Calculated properties

HSE06 hybrid DFT predicts that Ba4Y3LuO10 (Cm) has a volume of 18.3 A^3/atom.
MACE-MPA-0 (machine-learned potential) gives cubic Nb1 Ni1 Sn1 (F-43m, #216) (at a pressure of 3 GPa) a volume of 17.6 A^3/atom.
PET-OMAD-S (machine-learned potential) gives rhombohedral Al1 As3 Ga3 P1 (R3m, #160) (biaxial ε_∥ = +1.2%, (11-20) plane) a volume of 22.5 A^3/atom.
DFT (PBEsol) gives La3Au3BiSbPH3 (R3) a volume of 19.5 A^3/atom.
HSE06 hybrid DFT gives rhombohedral Bi1 Br1 Ca2 (R-3m, #166) a volume of 33.4 A^3/atom.
r2SCAN meta-GGA predicts that trigonal Ag2 Mg2 P4 Sr3 (P-3m1, #164) (biaxial ε_∥ = +2%, (10-10) plane) has a volume of 24.0 A^3/atom.
HSE06 hybrid DFT gives orthorhombic Ca4 Mg1 S2 Te3 (Imm2, #44) a volume of 27.6 A^3/atom.
MACE-MPA-0 (machine-learned potential) gives triclinic Al1 Cd1 Ga1 Se3 Te1 (P1, #1) a volume of 28.8 A^3/atom.
DFT (PBEsol) predicts that SnHfO3 (P21/m) has a volume of 14.1 A^3/atom.
DFT (PBEsol) gives orthorhombic magnesium selenate (Pmn2_1, #31) a volume of 11.8 A^3/atom.
rigid-ion Morse (force field) gives orthorhombic zirconium germanate (Cmmm, #65) (at a pressure of 4 GPa) a volume of 10.9 A^3/atom. Experiment gives ZrGeO4 (I41/a) at ambient pressure a volume of 10.41 Å³/atom (diffraction).
DFT-LDA predicts that 2H-indium(III) arsenide (+2% [11-20] uniaxial strain) has a volume of 27.7 A^3/atom. Experimentally, unstrained InAs (F-43m) has a volume of 27.79 Å³/atom (diffraction).
DFT-LDA gives SnTe (P63/mmc) a volume of 31.1 A^3/atom. Measurements on SnTe (Fm-3m) find a volume of 31.55 Å³/atom (diffraction).
rev-vdW-DF2 predicts that orthorhombic Cs1 Hg1 Li1 Te2 (Cmme, #67) has a volume of 36.4 A^3/atom.
DFT-LDA predicts that MnCoNiCd (F-43m) has a volume of 12.4 A^3/atom.
PET-OMat-S (machine-learned potential) gives AuAg2Sn (P4/mmm) a volume of 19.4 A^3/atom.
DFT (PBEsol) gives orthorhombic Mg3 O2 S2 Zn1 (Pmm2, #25) a volume of 13.5 A^3/atom.
DFT (PBEsol) gives chalcostibite copper antimony disulfide a volume of 20.0 A^3/atom. In experiments on it, the volume is 20.69 Å³/atom (diffraction).
SCAN+rVV10 gives hexagonal Ba1 O1 Te1 Zn1 (P6_3mc, #186) a volume of 25.4 A^3/atom.
DFT (PBEsol) gives trigonal As1 Ga3 N1 P1 (P3m1, #156) a volume of 17.9 A^3/atom.
HSE12s gives rhombohedral Ca1 I1 Sb1 Sr1 (R3m, #160) a volume of 37.8 A^3/atom.
r2SCAN meta-GGA gives tetragonal Au1 Cd3 Rh2 Zn6 (I4mm, #107) a volume of 15.8 A^3/atom.
DFT-LDA gives spinel Sc2MgSe4 a volume of 23.7 A^3/atom.
r2SCAN meta-GGA predicts that VW2NbSi8 (P4/mmm) has a volume of 13.5 A^3/atom.
DFT (PBEsol) predicts that triclinic Br1 Cl2 I3 Li6 (P1, #1) has a volume of 26.3 A^3/atom.
MACE-MPA-0+D3(BJ) (machine-learned potential) gives orthorhombic arsenic(III) fluoride (Ama2, #40) (remark: doubtful: it relaxed to a cell whose proportions differ from the given one's by over 8%) a volume of 18.1 A^3/atom.
DFT (PBEsol) gives BTaO4 (F-43m) a volume of 18.4 A^3/atom. Measurements on BTaO4 (I41/amd) find a volume of 8.82 Å³/atom (diffraction).
r2SCAN meta-GGA gives orthorhombic ordered InTe0.5S0.5 (Pmn2_1, #31) (+1% [001] uniaxial strain) a volume of 30.0 A^3/atom.
PET-OMAD-S (machine-learned potential) gives hexagonal Ag1 P1 Sr1 (P6_3/mmc, #194) a volume of 22.5 A^3/atom. In experiments on Ag1 P1 Sr1 (P63/mmc), the volume is 23.09 Å³/atom (diffraction).
vdW-DF predicts that LaAgNiZn (R3m) has a volume of 21.6 A^3/atom.
DFT (PBEsol) gives cubic Ba6 Hf1 O8 (Fm-3m, #225) a volume of 20.2 A^3/atom.
MACE-MPA-0 (machine-learned potential) predicts that Y4RuNi (I422) has a volume of 24.0 A^3/atom.